Calculated properties

Ta2Zr4C3 in P3m1, no. 156; PBEsol; volume 15.5 Å³ per atom
KAgC2 in P4/mmm, no. 123, -0.75% equibiaxial strain in (110); r²SCAN; volume 23.6 Å³ per atom
CsNa2LaCl6 in R3; PBEsol; volume 30.3 Å³ per atom
Cs2H2FCl3 in Fmm2, +1.2% uniaxial strain along [100]; AM05; volume 29.4 Å³ per atom
rubidium iodate in R3m, no. 160; PBEsol; volume 17.9 Å³ per atom [measured: RbIO3 (Pm-3m): volume = 18.47 Å³/atom (diffraction)]
SrRhGe3 in I4mm; r²SCAN+SOC; volume 20.1 Å³ per atom
In4NP3 in R3m, no. 160, +2% equibiaxial strain in (0001); HSEsol; volume 23.0 Å³ per atom
cubic dimagnesium stannide; PBEsol; volume 25.5 Å³ per atom [measured: volume = 25.73 Å³/atom (diffraction)]
Li2AgAs in P63/mmc, no. 194; HSEsol; volume 16.6 Å³ per atom
Ti2NbGa in Fm-3m, no. 225; PBEsol; volume 15.9 Å³ per atom
ZrSi2CGe2 in Imm2, no. 44, +1.5% equibiaxial strain in (100); HISS; volume 19.0 Å³ per atom
cadmium polonide in F-43m, no. 216; r²SCAN; volume 38.5 Å³ per atom [measured: volume = 37.01 Å³/atom (diffraction)]
ScNiGe in P-62m, no. 189; r²SCAN+rVV10; volume 15.3 Å³ per atom
Ti2Mo in P4/mmm, no. 123; HSE06; volume 16.3 Å³ per atom
Cd2Hg2ZnTe5 in Imm2, no. 44; LDA; volume 31.2 Å³ per atom
Mg4PdIn in I422, no. 97; PET-OMat-S (machine-learned potential); volume 21.4 Å³ per atom
AuAg2Zn in I-4m2, no. 119; optB86b-vdW; volume 16.5 Å³ per atom
antiperovskite Co3MgC in Pm-3m; SevenNet-0 (machine-learned potential); volume 10.7 Å³ per atom
MgGa3 in P4/mmm, no. 123; r²SCAN; volume 17.7 Å³ per atom
Y2MgAl in P4/mmm; PBEsol; volume 24.5 Å³ per atom
TeBr3 in Cm, no. 8, at p = 1 GPa; rVV10; volume 32.1 Å³ per atom
CdZn2In2O6 in R3m, no. 160, at p = 10 GPa; MACE-MPA-0 (machine-learned potential); volume 13.1 Å³ per atom
yttrium orthotantalate in P4/nbm, no. 125; PBEsol; volume 11.9 Å³ per atom [measured: YTaO4 (P2/c): volume = 12.22 Å³/atom (diffraction)]
Mg2TaCu in I4/mmm; HSE06; volume 17.2 Å³ per atom